DFT results

Compound	Symmetry	System	Method	Remark	E_form [eV per atom]	lab value
molybdenum sulfoselenide	No. 187	-	LDA	doubtful: it includes the strain energy of another functional's geometry	-0.93	-
NaIrSi3	I4mm	-	SevenNet-0 (machine-learned potential)	doubtful: it relaxed to a cell whose proportions differ from the given one's by over 8%	-0.36	-
ReSTe	No. 186	-	PBE	doubtful: it includes the strain energy of another functional's geometry	0.03	-
Ga2AgCo	No. 38	-	MACE-MPA-0 (machine-learned potential)	-	0.03	-
Ti4IrAg3	P4/mmm	-	PBEsol	-	-0.14	-
In4SbP3	No. 215	-	PET-OMAD-S (machine-learned potential)	-	-0.14	-
Sr2MgSn2O7	P-421m	-	PBEsol	-	-2.23	-
In5AlN6	No. 157	-	r2SCAN	doubtful: it includes the strain energy of another functional's geometry	-0.36	-
VLi3Cs2O4	No. 72	-	PBE+U	-	-2.01	-
SnMo3S8	No. 187	-	r2SCAN	doubtful: it includes the strain energy of another functional's geometry	-0.71	-
RuScP	No. 189	-	PBE	doubtful: it includes the strain energy of another functional's geometry	-1.20	-
MoWO6	No. 11	-	PBE	doubtful: it includes the strain energy of another functional's geometry	-2.01	-
TiZrH2	No. 47	-	PET-OMAD-S (machine-learned potential)	-	-0.43	-
GaInTe2	No. 23	-	SevenNet-0 (machine-learned potential)	doubtful: it relaxed to a cell whose proportions differ from the given one's by over 8%	-0.28	-
cubic perovskite strontium zirconium trioxide	-	-	MS2	doubtful: it includes the strain energy of another functional's geometry	-3.45	SrZrO3 (Pnma): formation enthalpy -1767.3 kJ/mol (298 K)
AlB2Sb3	No. 42	-	rev-vdW-DF2	-	0.79	-
ZnMgO2	No. 156	P3m1 order with 17% unlike pairs	PBE	-	-2.02	-
AlGaIn2O6	No. 146	-	MS2	doubtful: it includes the strain energy of another functional's geometry	-2.03	-
In3BP2As2	No. 8	-	PET-MAD-S 1.6 (machine-learned potential)	-	-0.13	-
VCrP2	No. 44	-	PBE	-	-0.66	-
ZnPbSeTe	No. 160	-	SevenNet-0 (machine-learned potential)	-	-0.48	-
Al9NbW2	No. 2	-	r2SCAN	-	-0.27	-
Pb3VN3	Cmcm	-	PET-OMAD-S (machine-learned potential)	-	0.16	-
NaTaN2	R-3m	-	PET-OMat-S (machine-learned potential)	-	-0.72	-
SnTiCa2O6	No. 99	-	r2SCAN	-	-2.89	-
zincblende cadmium monosulfide	-	-	r2SCAN	doubtful: it includes the strain energy of another functional's geometry	-0.82	formation enthalpy -147.6 kJ/mol (powder, 298 K, oxide melt drop solution calorimetry)
VNbO4	No. 109	-	PBEsol	-	-2.62	-
TaSiC2	No. 156	-	PBEsol	-	-0.01	-
Ti3Se5Te	No. 156	-	LDA	doubtful: it includes the strain energy of another functional's geometry	-1.11	-
Ru2GeSi	No. 11	-	PBE	doubtful: it includes the strain energy of another functional's geometry	-0.37	-
CoCdMgO3	No. 156	-	PW91	doubtful: it includes the strain energy of another functional's geometry	-1.43	-
Sn5CdO6	No. 35	-	LDA	-	-1.31	-